- rhombohedral Co₂AuGe₄ (R-3m, rhombohedral): DFT-r2SCAN V/N 15 A^3/atom
- B3AsO6 (P212121): DFT-r2SCAN V/N 14 A^3/atom
- tetragonal Ba₅Zn₃ (I4/mcm, tetragonal): DFT-PBEsol V/N 38 A^3/atom
- TaNbSnC (P-3m1), no spin: DFT-r2SCAN V/N 17 A^3/atom
- monoclinic CsRuIr₂As₃ (C2/m, monoclinic): DFT-r2SCAN V/N 26 A^3/atom
- orthorhombic WRu₂Ir (Pmm2, orthorhombic): DFT-r2SCAN V/N 14 A^3/atom
- cubic ferric oxide (Ia-3, cubic): DFT-HSE06 V/N 10 A^3/atom; vs measured: Fe2O3 (R-3c): volume 10.06 Å³/atom (diffraction)
- tetragonal Hf₂ReIr (P4/mmm, tetragonal): DFT-r2SCAN V/N 17 A^3/atom